First-principles data

When the copper scandium zirconium sulfide CuScZrS₄ (Imma) is calculated with r²SCAN, the energy above hull is 0.0 meV/atom, the cohesive energy is 5.29 eV/atom and the density is 3.85 g/cm³.

We ran r²SCAN on Nd₃Sb₅O₁₂ (I-43m) and found that its volume is 16.9 Å³/atom. Experimentally, it has a volume of 16.80 Å³/atom (diffraction).